Calculated properties

HSE06@PBE predicts that orthorhombic LiSbO2 in Pmma, #51 (+1% biaxial strain in the (001) plane) has a calculated energy band gap of 2.53 eV. PBEsol predicts that 15R-SiC in R3m (-1.2% biaxial strain in the (0001) plane) has a strain perpendicular to the (0001) plane of 0.259 %. MACE-MPA-0 (machine-learned potential) predicts that Ba2Mn3As2O2 in I-4m2 (-3% uniaxial strain along [110], other dimensions held) has an energy relative to the unstrained structure of 8.109 meV per atom and a uniaxial stress σ (positive in tension) of -4.011 GPa. HSE06 gives tetragonal YNbO4 in P-4m2, #115 (at 12 GPa) a calculated energy band gap of 3.07 eV. As measured, YNbO4 (C2/c) at ambient pressure has a band gap of 4.4 eV (transmittance). PBEsol predicts that hexagonal LiAlPI in P6_3mc, #186 (+2% biaxial strain in the (0001) plane) has an energy relative to the unstrained structure of 3.596 meV per atom and a half-trace of the in-plane stress tensor (compression negative) of 1.105 GPa. PBEsol gives hexagonal NiPt in P-6m2, #187 (+2.4% uniaxial strain along [0001]) a mean atomic volume of 13.2 Å3/atom. r²SCAN predicts that cubic Fe in Im-3m, #229 (+0.8% biaxial strain in the (001) plane) has a DOS near EF (about ±0.2 eV) of 0.828 states/eV per atom, a mean magnitude of the group velocity on the Fermi surface of 3.997 10⁵ m/s, a spin polarization near the Fermi level of -20.47 % and a maximum spin magnetic moment on a single atom of 2.490 μB. Experiment gives unstrained Fe (bcc, Im-3m) an ordered moment of 2.22 μB (for Fe, polarised neutron diffraction). mBJ gives tetragonal PbTiO3 in P4mm, #99 (+1.5% biaxial strain in the (100) plane) a calculated energy band gap of 2.24 eV. SevenNet-l3i5 (machine-learned potential) gives trigonal MnNiBi2 in P-3m1, #164 a frequency of the lowest Γ-point optical mode (negative values denote imaginary frequencies) of 83.79 cm^-1. r²SCAN gives monoclinic ordered Sn0.5Si0.5O2 in P2, #3 an electron band mass of 0.57 mₑ. PBEsol predicts that tetragonal ordered Hf0.5Zr0.5Se2 in I-4m2, #119 (+3% uniaxial strain along [001], other dimensions held) has a frequency of the lowest Γ-point optical mode (negative values denote imaginary frequencies) of -26.09 cm^-1. PET-OMat-S (machine-learned potential) predicts that orthorhombic Mo5Ag2 in Fmmm, #69 (-2.25% biaxial strain in the (001) plane) has a mean atomic volume of 15.8 Å3/atom.